DFT results

- tetragonal LiKSe in P4/nmm, no. 129: r²SCAN+rVV10 total magnetic moment per atom 0.00 μ_B/atom
- α-sodium aluminum hexahydride: r2SCAN formation energy -0.27 eV per atom [measured: formation enthalpy -238 kJ/mol]
- hexagonal Fe2Ta in P6_3/mmc, no. 194: r2SCAN calculated energy gap 0.00 eV [measured: band gap 0 eV (metallic, no gap)]
- hexagonal CdTi2C in P6_3/mmc, no. 194: r2SCAN shear modulus 69 GPa, tensile modulus 174 GPa
- inverse spinel Mg2SnO4 in Imma: HSE06 calculated minimum direct band gap 4.48 eV
- hexagonal Sc3PbN2 in P6_3/mmc, no. 194: r²SCAN+rVV10 formation energy -1.69 eV per atom
- cubic RhSbS in P2_13, no. 198: r²SCAN+rVV10 volume per atom 18.4 Å3/atom
- tetragonal Ni3Hf4P8 in P-4m2, no. 115: r2SCAN total magnetic moment per atom 0.00 μ_B/atom
- triclinic Sn4TiO10 in P-1, no. 2: AMSET (on r²SCAN's bands) electron drift mobility in the PV cell 9.7 cm² V⁻¹ s⁻¹, μ_p in the cell 15.7 cm² V⁻¹ s⁻¹
- monoclinic Mo2GdSbO9 in C2/c, no. 15: r²SCAN+U (remark: the magnetic order is undecided) total magnetic moment per atom 0.54 μ_B/atom
- rhombohedral bismuth magnesium titanate in R3, no. 146: r²SCAN+rVV10 shear modulus 50 GPa, tensile modulus 129 GPa
- tetragonal CuCaF4 in I4/mcm, no. 140: r²SCAN+U volume per atom 12.4 Å3/atom [measured: volume 12.43 Å³/atom (diffraction)]
- orthorhombic FeMnLiO4 in Imma, no. 74, (001) slab: r²SCAN+U specific surface energy 1.13 J/m2
- rhombohedral Pt3Ru4 in R-3m, no. 166: r2SCAN volume per atom 14.3 Å3/atom
- trigonal CaNa2O2 in P-3m1, no. 164: HSE06 calculated energy gap 4.36 eV
- YAlTe3 in Cmc21: r²SCAN+rVV10 bulk modulus B 26 GPa